{"compound": "Co4HfZrSi4", "space_group": "C2/m, no. 12", "method": "MACE-MPA-0 (machine-learned potential)", "volume [Å³/atom]": 14}
{"compound": "AlN", "system": "+1% biaxial strain parallel to (0001)", "method": "MEAM (force field)", "volume [Å³/atom]": 11, "experiment": "unstrained AlN (P63mc): volume = 10.43 Å³/atom (diffraction)"}
{"compound": "10H-SiC", "space_group": "P3m1", "system": "at 5 GPa", "method": "PET-MAD-S 1.6 (machine-learned potential)", "volume [Å³/atom]": 10, "experiment": "SiC (P3m1) at ambient pressure: volume = 10.34 Å³/atom (diffraction)"}
{"compound": "Ac2ZnSn", "space_group": "Fm-3m, no. 225", "method": "MACE-MPA-0 (machine-learned potential)", "volume [Å³/atom]": 33}
{"compound": "WMoS4", "space_group": "P-6m2, no. 187", "system": "-3% biaxial strain parallel to (0001)", "method": "PBE+D3(BJ)", "volume [Å³/atom]": 16}
{"compound": "GaAlP2", "space_group": "Cm, no. 8", "method": "PBE", "volume [Å³/atom]": 21}
{"compound": "NaCuB2Te4", "space_group": "I422, no. 97", "system": "pressure: 2 GPa", "method": "PBEsol", "volume [Å³/atom]": 20}
{"compound": "Ta3Nb2C5", "space_group": "R-3m, no. 166", "system": "-1% uniaxial deformation along [11-20]", "method": "PET-OMat-S (machine-learned potential)", "volume [Å³/atom]": 11}
{"compound": "Sr2FeNbO6", "space_group": "P4/mmm", "method": "PBE", "volume [Å³/atom]": 13}
{"compound": "antiperovskite Sc3InB", "system": "pressure: 12 GPa", "method": "LDA", "volume [Å³/atom]": 17, "experiment": "Sc3InB (Pm-3m) at ambient pressure: volume = 18.96 Å³/atom (diffraction)"}
{"compound": "fcc Ir", "space_group": "Fm-3m", "method": "PBE", "volume [Å³/atom]": 15, "experiment": "volume = 14.15 Å³/atom (diffraction)"}
{"compound": "Cd2HgS2Se", "space_group": "Imm2, no. 44", "method": "PET-OMat-S (machine-learned potential)", "volume [Å³/atom]": 28}